rhombohedral CdRh4Tm3 (0001) surface in R-3m by r2SCAN meta-GGA -> surface energy σ 1.67 J m⁻²
tetragonal cadmium diarsenide (411) surface in I4122 by r2SCAN meta-GGA -> surface energy σ 0.55 J m⁻²
cubic perovskite barium metastannate by r2SCAN meta-GGA -> calculated V(dE_g/dV) -13.02 eV, pressure coefficient of the energy gap (dE_g/dp) 82.1 meV per GPa, calculated change in the minimum direct gap per unit volumetric strain -12.69 eV
monoclinic InNi2Ca2 in C2/c by r2SCAN meta-GGA -> square root of the Fermi-surface average of v_F² 3.29 10⁵ m/s, plasma energy along the a direction 2.49 eV, plasma energy along the b direction 2.35 eV, plasma frequency ω_p along c 3.34 eV
trigonal AlGeSe3 (0001) surface in P-31m by r²SCAN+D4 -> IP 6.07 eV
hexagonal Mo9Se11 in P63/m by r2SCAN meta-GGA -> V/N 24.1 Å3/atom; vs experiment: volume 23.29 Å³/atom (293 K, diffraction)
orthorhombic CoCu2YBa2O7 in Pmmm by r²SCAN, for the best-conducting or the mean polarisation -> lowest plasmon resonance energy (max-conductivity or avg. polarization) 2.22 eV
cubic YLa3O6 in Ia-3, temperature: 300, mass of: Y, mass: 45.0 by Boltzmann equation in PET-MAD, on a structure that the potential relaxed and DFT didn't, with Y's mass set to 45 -> average κ_L at 300 K (MLIP, BTE, one element's mass modified) 5.37 W/m·K, largest eigenvalue of the κ_l tensor at 300 K (Peierls–Boltzmann equation, machine-learned force field, mass of one species rescaled) 5.37 W/m·K, lattice thermal conductivity along the least conductive direction at 300 K (BTE, machine-learned potential, atomic mass of one element changed) 5.37 W/m·K, κ_L,max/κ_L,min at 300 K with the mass of one element altered (MLIP, BTE) 1.00, MLIP-BTE mean phonon thermal conductivity κ_ph at 300 K with no isotopic disorder and the atomic mass of one element replaced 5.37 W/m·K, MLIP-BTE average phonon linewidth normalized by frequency at 300 K with mass substitution on one element 2.13 %
hexagonal AlScSi in P-62m by r2SCAN meta-GGA -> total magnetic moment per atom 0.00 Bohr magnetons per atom
rhombohedral Ge3Te4 (01-18) surface in R-3m by r²SCAN+rVV10 -> surface energy σ 0.35 J m⁻²
orthorhombic WVB2 in Amm2 by r2SCAN meta-GGA -> G-modulus 233 GPa, Young's modulus 565 GPa
tetragonal zirconium(IV) silicate in I41/amd by r2SCAN meta-GGA -> ion-clamped dielectric constant 3.88, lowest optical phonon frequency at Γ 138 cm^-1, maximum phonon frequency ω_max at Γ (with NAC) 1100 cm^-1; vs experiment: electronic permittivity 3.84 (zircon, above 10^12 Hz)
niobium tin carbide MAX phase (10-11) surface by r2SCAN meta-GGA -> surface energy σ 1.78 J m⁻²
rhombohedral CsSn2As3O12 in R-3, temperature: 300 by r2SCAN meta-GGA -> r2SCAN-BTE orientationally averaged lattice thermal conductivity at 300 K in the isotopically pure limit 1.83 W/m·K, Γ_4ph/Γ_total of heat-carrying phonons at 300 K (r2SCAN, BTE) 17.0 %, κ-weighted median phonon MFP (r2SCAN, BTE, 300 K) 44.0 nm
triclinic tungsten(VI) nitride chloride in P-1 by HSE06+D3 -> formation energy per atom -0.78 eV/atom
Zn3CoFe8O16 in P-4m2 by r²SCAN+U -> formation energy per atom -1.68 eV/atom
Cu2CoO4 in Fd-3m by Meep, on r²SCAN+U -> ER of the wire-grid polarizer (WGP) at 193 nm 9.5 dB, 193 nm transmittance as a wire-grid polarizer 40 %
Cu2In2TeS3 in C2, (110) surface by r2SCAN meta-GGA -> surface energy σ 0.42 J m⁻²
orthorhombic CaScO4B in Pnma by Boltzmann equation in the hybrid HSE06 -> relative coherence contribution to the lattice thermal conductivity at 300 K (BTE, HSE06) 21.53 %, κ_ph anisotropy ratio (max/min, 300 K, HSE06-BTE) 1.72, min. principal κ_L (300 K, BTE, HSE06) 2.42 W/m·K, mode-averaged phonon linewidth normalized by frequency at 300 K with the HSE06 hybrid functional 4.7 %, average κ_L at 300 K (HSE06, BTE) 3.17 W/m·K
YMn2O5 in Pbam by r2SCAN meta-GGA -> κ-weighted median phonon MFP (r2SCAN, BTE, 300 K) 87.4 nm, Γ_4ph/Γ_total of heat-carrying phonons at 300 K (r2SCAN, BTE) 2.6 %
tetragonal In2Ba3O6 (001) surface in I4/mmm by r²SCAN+rVV10 -> surface energy σ 0.81 J m⁻²
tetragonal Ni4La2GeP3 in P4mm by r2SCAN meta-GGA -> formation energy per atom -0.97 eV/atom
B2 AlPd by r2SCAN meta-GGA -> electrical resistivity of a square nanowire 8 nm wide at 300 K (r2SCAN, with any SOC correction) 18.5 uOhm cm, Drude relaxation time at 300 K (r2SCAN, with any spin-orbit correction) 9.6 fs, ρ_ph(77 K) from Ziman's resistivity formula 1.38 uOhm cm, unscreened plasma frequency (r2SCAN, spin-orbit corrected where applicable) 8.29 eV, phonon-limited TCR at 300 K (r2SCAN, including any SOC correction) 0.355 % per K, maximum-to-minimum directional resistivity ratio from r2SCAN with any spin-orbit coupling correction 1.00
tetragonal Ni2MgF6 in P42/mnm by r²SCAN+U -> G-modulus 47 GPa, Young's modulus 125 GPa